DFT results

crystal; symmetry; case; experiment; method; result
WC-type WN; -; +1.2% biaxial strain in the (0001) plane; unstrained WN (P-6m2): volume 10.23 Å³/atom (diffraction); PET-MAD-S 1.6 (machine-learned potential); volume 10.3 Å³ per atom
ordered Mg₀.₅Zn₀.₅O; #5; +0.75% uniaxial strain along [010]; -; PBEsol; volume 11.9 Å³ per atom
CdGeN₂; #160; -; -; PET-MAD-S 1.6 (machine-learned potential); bulk modulus 127 GPa
Ca₃SnTi₂O₉; #65; -; -; PBEsol; computed smallest direct gap 2.764 eV
TiS; P63/mmc; -; volume 15.18 Å³/atom (diffraction); PBE; volume 14.9 Å³ per atom
MnFe₂PtB₂; #35; -; -; r2SCAN; net magnetic moment 1.34 μB per atom
Fe; #225; -; -; CHGNet 0.3.0 (machine-learned potential); "elastic constant C11 31.16 GPa; elastic constant C12 52.70 GPa; elastic constant C44 67.38 GPa"
AgLaI₄; #26; -; -; LDA; "density 5.640 g/cm³; mean distance to the nearest neighbour 2.895 Å; lattice constant a 4.714 Å; lattice constant b 7.920 Å; lattice constant c 11.90 Å; mean distance from the Ag site to its 7 nearest neighbours 3.192 Å"
Sc₃TaO₇; #20; -; -; MACE-MPA-0 (machine-learned potential); volume 12.0 Å³ per atom
GeO2; R32; -; GeO2 (rutile, P42/mnm): band gap 4.68 eV (10 K, optical absorption); GLLB-SC; computed band gap 5.98 eV
2H-SnS₂; #164; -; band gap 2.2 eV (n-type); GW (G0W0 from PBE); computed band gap 2.07 eV
FeCo₂CSn; #123; -; -; PBE; volume 11.5 Å³ per atom